Simulation summary

MACE-MPA-0 (machine-learned potential) predicts that Pd substituting for Rh in Y4Rh [I-42d] (1 in 6) has a ΔE<sub>sub</sub> of 0.4 eV. MS-PBEl gives Hf<sub>3</sub>TaSiC [Aem2, No. 39] an E<sub>f</sub> of -0.4 eV/atom. PBEsol gives the (100) surface of AcZnAsO [P4/nmm] (6.2 Å film) an ionisation energy of 3.5 eV. r2SCAN predicts that a neutral Sr vacancy in Sr2Au3ZnGa4 [P-4m2] (40-atom cell, from the pure elements) has a formation energy E<sub>f</sub> of 3.5 eV. LAK predicts that a (110)-oriented surface of GaNbO<sub>4</sub> [Pnc2, No. 30] (8.5 Å film) has an ionisation energy of 8.5 eV. r²SCAN+rVV10 predicts that a neutral copper vacancy in CaNiCuSi<sub>2</sub> [I-4m2, No. 119] (25-atom cell, from the pure elements) has a formation energy E<sub>f</sub> of 1.2 eV. BLYP gives B1 PuSb a DOS near E<sub>F</sub> (about ±0.2 eV) of 2.973 states/eV per atom, a mean Fermi speed of 0.832 10⁵ m/s, a spin polarization P close to the Fermi level of 98.00 % and a maximum spin magnetic moment on a single atom of 5.022 μB. Experiment gives it an ordered moment of 0.75 μB (single crystal, for Pu, neutron diffraction). r2SCAN predicts that Cd substituting for Zn in Zn3N2 [Ia-3] (1 in 24) has a lattice parameter along the a axis of 9.770 Å, an average distance from the dopant site to its 4 nearest neighbors of 2.279 Å and an atomic volume change ΔΩ/Ω<sub>0</sub> of 1.673 %. PBEsol predicts that a neutral fluorine vacancy in CdRhF<sub>6</sub> [R-3, No. 148] (32-atom cell, from the pure elements) has a formation energy E<sub>f</sub> of 3.1 eV. LAK gives a cadmium substitutional on germanium in α-quartz GeO<sub>2</sub> [P3<sub>1</sub>21, No. 152] (1 in 9) a calculated largest spacing between adjacent energy levels near the Fermi level of 2.545 eV and a calculated electronic gap between occupied and empty levels of 0.480 eV. Experimentally, undoped GeO2 (hexagonal, quartz type, P3121) has a band gap of 6.6 eV. PBEsol predicts that Cu7GaAl4 [P-1] (remark: without LO-TO splitting) has a maximum zone-center phonon frequency (no LO-TO splitting) of 357 1/cm. r2SCAN gives a (100)-oriented surface of NbVB [I4/mmm, No. 139] (8.2 Å film) an E<sub>surf</sub> of 3.4 J m-2. r2SCAN predicts that neutral gallium on the aluminum site (Ga_Al) (site 2 of 2) in orthorhombic ordered In₀.₂₅Ga₀.₂₅Al₀.₅Sb [Amm2] (periodic cell with 32 atoms) has a mean outward displacement of first-shell atoms from the defect site of -0.008 Å and a maximum host-atom displacement of 0.015 Å. MACE-MPA-0 (machine-learned potential) predicts that HfAuAl [P-62m] has a Voigt–Reuss–Hill shear modulus of 52.08 GPa, an E<sub>VRH</sub> of 140.2 GPa, an elastic stiffness constant C<sub>11</sub> of 201.9 GPa, an elastic stiffness constant C<sub>12</sub> of 104.4 GPa, an elastic stiffness constant C<sub>13</sub> of 137.8 GPa and an elastic stiffness constant C<sub>33</sub> of 218.4 GPa. PBEsol+DMFT predicts that a zinc substitutional on iron in MnFeCo<sub>2</sub> [P4/mmm, No. 123] (1 in 8) has a largest paramagnetic-state d-shell local moment at long times of 3.344 μB and an instantaneous d-shell moment (maximum over sites) of 3.546 μB. HSE06 predicts that a beryllium substitutional on germanium in Ag<sub>2</sub>GeS<sub>3</sub> [Cm, No. 8] (1 in 6) has a calculated largest spacing between adjacent energy levels near the Fermi level of 1.155 eV and a maximum spin magnetic moment on a single atom of 0.245 μB. When undoped Ag2GeS3 (Cmc21) is measured, the band gap is 2.04 eV (powder, UV-vis diffuse reflectance). r²SCAN-L predicts that Ag substituting for Ru in RuNiCu [P3m1] (1 in 9) has a DOS near E<sub>F</sub> (about ±0.4 eV) of 1.173 states/eV per atom. r2SCAN predicts that the (001) surface of PbTe2 [Pnnm] (9.5 Å film) has an average nearest-neighbor distance of 2.864 Å, a separation of the film's two opposite outermost atomic planes of 7.236 Å and a minimum atomic pair distance r<sub>min</sub> of 2.751 Å. PBEsol gives a neutral Mg-on-Rh antisite in MgRh2Ga4 [P42/mnm] (28-atom cell, from the pure elements) a formation energy E<sub>f</sub> of 1.8 eV. r²SCAN+SOC predicts that a (100)-oriented surface of VMo [Pmmn, No. 59] (9.2 Å film) (remark: doubtful: it includes the strain energy of another functional's geometry) has an E<sub>surf</sub> of 3.2 J m-2. GAM gives a (100)-oriented surface of orthorhombic RuB<sub>2</sub> (5.7 Å film) (remark: doubtful: it includes the strain energy of another functional's geometry) an E<sub>surf</sub> of 2.7 J m-2. HSE06 predicts that MgZrSc<sub>5</sub>Sn [Amm2, No. 38] has an E<sub>f</sub> of -0.2 eV/atom. PBEsol gives PdCuIn<sub>4</sub> [P4/mmm, No. 123] a calculated band gap of 0.0 eV. HSE06 predicts that Ag substituting for Cu in stannite Cu2ZnGeS4 [I-42m] (1 in 8) has a calculated largest spacing between adjacent energy levels near the Fermi level of 1.668 eV and a calculated electronic gap between occupied and empty levels of 1.668 eV. As measured, undoped Cu2ZnGeS4 (stannite, I-42m) has a band gap of 2.25 eV (300 K, direct). r²SCAN+rVV10+SOC gives a neutral scandium vacancy (next to 1 S and 5 Se) in Sc<sub>4</sub>SSe<sub>5</sub> [C2/m, No. 12] (30-atom cell, from the pure elements) (remark: doubtful: it includes the strain energy of another functional's geometry) a formation energy E<sub>f</sub> of 6.5 eV. WC predicts that the (100) surface of Ca2CdAsSb [Cmc21] (6.6 Å film) has an ionisation energy of 3.8 eV. PBEsol predicts that Pb [I4<sub>1</sub>/amd, No. 141] has a mean atomic volume of 31 Å³ per atom. When Pb (Fm-3m) is measured, the volume is 30.33 Å³/atom (diffraction). PET-OMat-S+D3(BJ) (machine-learned potential) gives an antimony substitutional on selenium in Zn<sub>4</sub>S<sub>2</sub>SeTe [I-4, No. 82] (1 in 5) a ΔE<sub>sub</sub> of 2.2 eV. SevenNet-0 (machine-learned potential) gives TaMo<sub>2</sub>CN<sub>2</sub> [P-6m2, No. 187] a compression modulus of 393 GPa. r2SCAN predicts that Be substituting for Cu in stannite Cu2HgGeS4 [I-42m] (1 in 8) has a calculated largest spacing between adjacent energy levels near the Fermi level of 0.320 eV and a calculated electronic gap between occupied and empty levels of 0.000 eV. In experiments on undoped Cu2HgGeS4 (high-temperature orthorhombic, Pmn21), the band gap is 1.6 eV. PBEsol predicts that a neutral phosphorus vacancy in BSiPN<sub>4</sub> [R3, No. 146] (49-atom cell) has a calculated electronic gap between occupied and empty levels of 0.961 eV. LDA predicts that a (001)-oriented surface of ZrPdSb [Pnma, No. 62] (15.8 Å film) has a DOS near E<sub>F</sub> (about ±0.2 eV) of 0.597 states/eV per atom.